Computed values

PBEsol gives LaAlSe3 (C2/m) a theoretical widest gap near the Fermi level of 1.056 eV and a theoretical gap between filled and empty levels of 1.056 eV.
r2SCAN+SOC gives tantalum niobium nitride (Ta3Nb2N5) (No. 187) a density of states within about 0.4 eV of the Fermi level of 0.072 states/eV per atom.
PBEsol predicts that a neutral Ca interstitial in RbCaVCl6 (P312) (27-atom cell) has a net spin moment of the cell of 8 μB and a largest spin moment on one atom of 2.127 μB.
HSEsol gives the (100) facet of AmOCl (No. 129) (5.9 Å film) an ionization energy of 5.2 eV.
optB88-vdW gives calcium yttrium arsenide (CaY2As2) (No. 127) (remark: doubtful: it includes the strain energy of another functional's geometry) a formation energy of -1.3 eV/atom.
r2SCAN predicts that the (100) facet of niobium nitride (Nb3N) (No. 62) (11.0 Å film) has a work function of 3.6 eV.
r2SCAN predicts that a neutral Sb-on-Pd antisite (12-fold site) in Pd6Sb2P (P31m) (27-atom cell) has a mean outward shift of the defect site's first shell of neighbours of 0.040 Å and a largest shift of a host atom of 1.780 Å.
EAM (force field) gives the (11-20) facet of Fe-Co-Ni compound Fe3CoNi (No. 160) (6.1 Å film) (remark: not the ground state) a surface energy of 1.9 J/m2.
SevenNet-l3i5 (machine-learned potential) gives the (100) surface of BaIrRhB2 (I-4m2) (7.8 Å film) a surface energy of 1.2 J/m2.
r2SCAN predicts that the Al_B defect in lanthanum palladium boride (La2Pd6B) (No. 166) (1 in 4) has a substitution energy of -1.2 eV.
LDA gives the (11-20) facet of Co-Ag-Cu compound CoAgCu5 (No. 160) (6.5 Å film) (remark: doubtful: it includes the strain energy of another functional's geometry) a surface energy of 2.1 J/m2.
PBEsol gives ReSeTe (No. 216) a volume of 22 Å³/atom.
r2SCAN+rVV10 gives the Mo_Ga defect in chalcopyrite CuGaTe2 (No. 122) (1 in 10) a net spin moment of the cell of 1 μB and a largest spin moment on one atom of 0.823 μB.
HSE06 gives calcium copper platinum germanide (CaCuPtGe2) (No. 119) a density of states within about 0.4 eV of the Fermi level of 0.362 states/eV per atom.
HSE06 gives ZnCN2 (No. 122) a theoretical band gap of 4.9 eV. Experimentally, it has a band gap of 4.32 eV (indirect gap).
PBEsol predicts that SrMgAuAg (R3m) (remark: without LO-TO splitting) has a highest zone-center phonon frequency of 262 cm-1.
HISS gives Fe substituting for In in L12 Pt3In (Pm-3m) (1 in 8) (remark: doubtful) a net spin moment of the cell of 11.09 μB.
OFR2 gives the Ta_Zr defect in zirconium molybdenum nitride (Zr3Mo3N4) (No. 155) (1 in 12) a density of states within about 0.4 eV of the Fermi level of 0.524 states/eV per atom.
SG4 gives the Vac_As^0 defect (site 1 of 2) in Ga5NAs4 (No. 44) (30-atom cell, from the pure elements) (remark: doubtful: it includes the strain energy of another functional's geometry) a formation energy of 2.4 eV.
r2SCAN gives the (110) surface of WSnS3Te (Imm2) (10.5 Å film) a surface energy of 0.3 J/m2.
r2SCAN predicts that Cu substituting for Fe (next to 8 Fe) in Fe3Al (Fm-3m) (1 in 24) has a density of states within about 0.4 eV of the Fermi level of 0.743 states/eV per atom, a spin polarisation near the Fermi level of -53.82 %, a net spin moment of the cell of 57.09 μB and a largest spin moment on one atom of 2.690 μB.
HSE06 gives the Hf_Ta defect (site 2 of 3) in tantalum niobium nitride (Ta6NbN7) (No. 6) (1 in 12) a substitution energy of 0.1 eV.
r2SCAN predicts that palladium copper silicide (PdCu2Si) (No. 69) has a density of states within about 0.4 eV of the Fermi level of 0.301 states/eV per atom.
optB88-vdW gives the Al_Nb defect in L10 NbIr (25% Al) a density of states within about 0.4 eV of the Fermi level of 0.707 states/eV per atom.
LAK predicts that Cs3RbBr4F4 (No. 38) (remark: doubtful: it includes the strain energy of another functional's geometry) has a formation energy of -2.1 eV/atom.
WC predicts that the (110) facet of Sr-Pt-In compound SrPtIn4 (No. 63) (13.2 Å film) (remark: doubtful: it includes the strain energy of another functional's geometry) has a surface energy of 0.9 J/m2.
mBEEF predicts that the (11-20) facet of Nb-Cu compound NbCu2 (No. 191) (10.6 Å film) has a density of states within about 0.2 eV of the Fermi level of 0.723 states/eV per atom.
BEEF-vdW gives the Vac_O^0 defect in quadruple perovskite SrFe4Cu3O12 (No. 204) (40-atom cell, from the pure elements) (remark: doubtful: it includes the strain energy of another functional's geometry) a formation energy of 2.4 eV.
MS1 gives the Sb_Sn defect in Ta-V-Sn compound Ta5VSn2 (No. 115) (1 in 8) (remark: doubtful: it includes the strain energy of another functional's geometry) a substitution energy of -0.3 eV.
HSE06 gives Ba3SiI2 (No. 70) a volume of 45 Å³/atom. In experiments on it, the volume is 43.50 Å³/atom (diffraction).
HSEsol predicts that WVS3Se (No. 44) has a largest spin moment on one atom of 1.146 μB.
r2SCAN+SOC gives the (010) facet of Sc-Ir-Pt compound Sc6Ir5Pt (No. 65) (19.9 Å film) a density of states within about 0.2 eV of the Fermi level of 0.542 states/eV per atom.